{"compound": "HgCdTe2", "space_group": "F-43m", "method": "MACE-MPA-0 (machine-learned potential)", "mean atomic volume [Å³ per atom]": 37}
{"compound": "Ni3B", "space_group": "Pnma", "system": "uniaxial strain ε = +1.2% along [010]", "method": "PET-OMat-S (machine-learned potential)", "mean atomic volume [Å³ per atom]": 9, "experiment": "unstrained Ni3B (Pnma): volume 9.48 Å³/atom (293 K, diffraction)"}